Simulation summary

Formula; Space group; System; Method; Remark; Result; experiment
Sc4Mg9N3; R-3m; -; r²SCAN; -; bulk modulus 63 GPa; -
Sc4Zr2Tc3Al3; P-3m1; (01-12) facet; r²SCAN; -; workfunction 3.67 eV; -
Cs3AlO3; C2/m; (11-1) facet; r²SCAN; -; surface energy per unit area 0.21 J/m2; -
OsAs2P2; P21/c; -; HSE06; -; computed band gap 0.82 eV; -
PaMnCSb; P4/nmm; temperature: 300; HSE06; without scattering by spins, k-mesh untested; "lattice thermal conductivity (LTC) along the highest-LTC direction, HSE06-BTE, 300 K 9.07 W/m-K; average isotopically pure lattice thermal conductivity at 300 K (BTE, HSE06) 6.69 W/m-K; a-axis lattice thermal conductivity at 300 K (BTE, HSE06) 9.07 W/m-K; HSE06-BTE κl ∥ b at 300 K 9.07 W/m-K; κL,c (300 K, BTE, HSE06) 1.77 W/m-K"; -
PdPt2; P63/mmc; -; r²SCAN; -; net magnetization 0.00 μB per atom; -
CaPbSnTe3; I4mm; -; r2SCAN+rVV10; -; V/N 32.8 Å3/atom; -
BaRu2O4; Pmmn; -; r²SCAN; -; "G 57 GPa; Young's modulus 147 GPa"; -
Fe3Co2NiSi2; P42/mcm; -; r²SCAN; -; "ρ_calc 7.52 g cm⁻³; signed distance to the hull of all other phases (positive above) 16 meV per atom; cohesive energy 5.04 eV per atom; total density of states (TDOS) at EF 0.29 per eV per atom"; -
M'-yttrium tantalate; P2/c; -; PBE0; -; ΔEf -3.42 eV per atom; formation enthalpy = -2067 kJ/mol (M' monoclinic, powder, 298 K, oxide melt solution calorimetry with literature oxide enthalpies)
Ta3Mo4Sb; R3; -; r²SCAN; -; net magnetization 0.00 μB per atom; -
Li4CuAgSb2; P-4m2; (101) facet; r2SCAN+rVV10; -; surface energy per unit area 0.66 J/m2; -
Sr3PtGe2Te3O18; P312; temperature: 300, mass of: Pt, mass: 72.6; Boltzmann equation in PET-MAD, on a structure that the potential relaxed and DFT didn't, with Pt's mass set to 72.6; -; "average κL at 300 K (MLIP, BTE, one element's mass modified) 7.06 W/m-K; lattice thermal conductivity along the most conductive direction at 300 K from the Boltzmann transport equation (machine-learned potential, atomic mass of one element changed) 8.62 W/m-K; phonon thermal conductivity κph in the lowest-κ direction at 300 K, from the Boltzmann equation with an ML potential and a modified mass for one element 3.93 W/m-K; ratio of κph along the most conductive direction to that along the least conductive at 300 K with one element assigned a different mass (Boltzmann transport, ML force field) 2.19; directionally averaged lattice thermal conductivity of the isotopically pure crystal at 300 K from the Boltzmann transport equation using a machine-learned interatomic potential, with a modified mass for one element 7.16 W/m-K; mean frequency-normalised phonon broadening at 300 K from Boltzmann transport using an ML force field with one element's atomic mass artificially changed 1.05 %"; -
LiBaYCd3Sb4; P21/m; -; r²SCAN; -; net magnetization 0.00 μB per atom; -
NaAg3Sc4S8; C2; -; HSE06; -; computed minimum direct band gap 2.49 eV; -
Sr2CaHgB4O10; P-1; -; HSE06; -; computed band gap 4.04 eV; -
TiNbAlB6; P-6m2; -; r²SCAN; -; "r2SCAN electron-phonon resistivity at 300 K in the lowest-resistivity direction 12.20 micro-ohm cm; ρ_max/ρ_min over crystal directions in r2SCAN 2.07; phonon-limited electrical resistivity at 77 K from the Ziman formula 0.77 micro-ohm cm; temperature coefficient of the phonon-limited resistivity at 300 K in r2SCAN 0.492 % per K; r2SCAN Drude scattering time τ at 300 K 19.2 fs; plasma energy ħω_p (r2SCAN) 4.15 eV"; -
Cd3Ni2InO6; C2/m; -; r²SCAN; -; "maximum local magnetic moment 1.56 Bohr magnetons; Js 0.29 T; absolute spin polarisation at the Fermi level 70 %; E(lowest non-FM order) − E(FM) 5 meV per magnetic atom"; -
Ti2Ru4BeSi; I41/amd; -; r²SCAN; -; "pressure derivative of the highest zone-centre vibrational frequency 3.41 cm⁻¹ per GPa; −∂ln ω/∂ln V of the highest-frequency phonon at Γ 2.17; pressure slope dν/dP of the highest-wavenumber Raman band 3.26 cm⁻¹ per GPa; minimum Grüneisen parameter of zone-center modes above 50 cm⁻¹ 1.31; bulk modulus from hydrostatic compression 241 GPa; highest Γ-point phonon frequency without LO–TO splitting 378 cm^-1"; -
HfSnTe3; Fddd; temperature: 600, bands: hse06, carriers: holes, doping: 19; strained cells' levels (r2SCAN, without spin-orbit coupling); -; hole deformation potential 2.3 eV; -
Ti2GeO6; P42/mnm; -; r²SCAN; -; "ρ_calc 4.84 g cm⁻³; signed distance to the hull of all other phases (positive above) 33 meV per atom; cohesive energy 6.14 eV per atom"; -
Ag2HgSnSe2S2; C2; -; r2SCAN+rVV10; -; "G 12 GPa; Young's modulus 33 GPa"; -
calcium gallate; Pmmn; nonmagnetic calculation; r²SCAN; -; ΔEf -2.43 eV per atom; -
CaGe2O5; Pbam; -; r²SCAN; -; ΔEf -2.29 eV per atom; -